Simulation summary

With DFT (LDA), we obtain for Sr2TiMnO6 (Fm-3m) (+1.2% biaxial strain in the (001) plane) (remark: doubtful) a hole effective mass (harmonic mean over directions) of 2.578 m₀.

With DFT-PBEsol, we obtain for the Ag-Cu-Al compound Ag<sub>2</sub>CuAl<sub>9</sub> (P4/mmm, tetragonal) (+1.6% biaxial strain in the (001) plane) a volume of 16.2 A^3/atom.

With DFT-r2SCAN, we obtain for Cu2S (P43212) (-0.5% uniaxial strain along [110]) a calculated E<sub>g</sub> (direct) of 1.114 eV. As measured, Cu2S (γ) has a smallest direct gap of 1.83 eV (film, 300 K, transmission and reflection).

Calculations on wurtzite SiC (+0.75% biaxial strain in the (0001) plane) with GFN1-xTB (tight binding) yield a ΔE vs. the undeformed cell of 1.923 meV/atom and an avg. in-plane stress (+ = tension) of 3.578 GPa.

With WC, we obtain for the gallium niobium carbide GaNbC<sub>2</sub> (P6<sub>3</sub>mc, hexagonal) (+3% biaxial strain in the (11-20) plane, other dimensions held) (remark: doubtful: the gap is so narrow that the bands may be inverted) an effective mass of electrons of 0.35 m₀.

Calculations on the hafnium niobium tungsten carbide HfNb<sub>3</sub>WC<sub>5</sub> (R3m, rhombohedral) with MACE-MPA-0 (machine-learned potential) yield a volume of 11.4 A^3/atom.

Calculations on rhombohedral double perovskite Ba<sub>2</sub>BiTaO<sub>6</sub> (-1% biaxial strain in the (0001) plane) with DFT-HSE06 yield a calculated bandgap of 3.65 eV. Measurements on Ba2BiTaO6 (R-3) find a band gap of 3.2 eV (film, 40 nm, optical absorption).

Calculations on rock-salt InN (Fm-3m, cubic) (+1.5% shear strain between [110] and [001]) with DFT-PBEsol yield an average nearest-neighbor distance of 2.320 angstrom, a distance from nitrogen to the closest atom in its first coordination shell of 2.320 angstrom and a maximum distance from N to its first-shell neighbors of 2.320 angstrom.

With DFT-r2SCAN, we obtain for Ag3Sn (Pm-3m) a near-Fermi-level density of states (DOS, window half-width ≈ 0.2 eV) of 0.299 states/eV per atom and an average v<sub>F</sub> of 11.88 10⁵ m/s.

Calculations on the scandium aluminum nitride Sc<sub>5</sub>Al<sub>2</sub>N<sub>7</sub> (R-3m, rhombohedral) with DFT-PBE yield a volume of 10.7 A^3/atom.

Calculations on Li3TiAl2O6 (C2/m) with DFT-PBEsol yield a net magnetization of 0.08 μB/atom.

With DFT-PBEsol, we obtain for the barium strontium titanium oxide BaSrTi<sub>2</sub>O<sub>6</sub> (P4/mmm, tetragonal) (-0.5% uniaxial strain along [001]) a volume of 12.2 A^3/atom.